First-principles data

We ran HSE on Pb2ZnFeO6 (R3, No. 146) (cell parameters taken from FeZnSn2O6) and found that its largest spin moment on one atom is 4.082 μB.
When CuFeC5N6O (I4mm, No. 107) (biaxially strained by +0.8% in the (110) plane) is calculated with HSE, the largest spin moment on one atom is 0.775 μB, the energy relative to the unstrained cell is 0.427 meV/atom and the mean in-plane stress, positive in tension is 0.667 GPa.
We ran PBE+U on Ga7Eu2Li (P-4m2, No. 115) and found that its largest spin moment on one atom is 6.730 μB.
When NpI3 (neptunium triiodide) (P63/m, No. 176) is calculated with MS0, the largest spin moment on one atom is 3.982 μB.
When C12H20CoN2O12 (C2/m) (at 2 GPa) is calculated with rVV10, the largest spin moment on one atom is 2.600 μB.
We ran GGA-PBEsol on BaFeSeO6 (C2) (spins up-up-down-down) and found that its largest spin moment on one atom is 1.631 μB and its energy relative to the parallel start is 19.25 meV per Fe atom.
We ran LDA (VWN) on MnSe (manganese selenide) (P-3m1, No. 164) (biaxially strained by +1% in the (0001) plane) and found that its largest spin moment on one atom is 3.924 μB.
When V2MgO4 (I41/amd, No. 141) is calculated with HSE (remark: doubtful: differences from other cells or methods may come from unequal k-meshes, smearings or other settings), the largest spin moment on one atom is 1.490 μB. As measured, it has an ordered moment of 0.7 μB (for V, neutron diffraction).
When rutile vanadium dioxide (P42/mnm, No. 136) (moments alternating up-down-up-down) is calculated with MS-PBEl (remark: doubtful), the largest spin moment on one atom is 0.762 μB and the energy relative to the parallel start is 162.1 meV per V atom.
When CrK2Si3O9 (P1, No. 1) is calculated with r²SCAN, the largest spin moment on one atom is 2.080 μB.
We ran HSE on KSmO2 (R-3m) (+2.25% uniaxial strain along [11-20]) and found that its largest spin moment on one atom is 4.915 μB.
When Mn2RuGaN (P4/mmm) is calculated with HSE, the largest spin moment on one atom is 3.792 μB.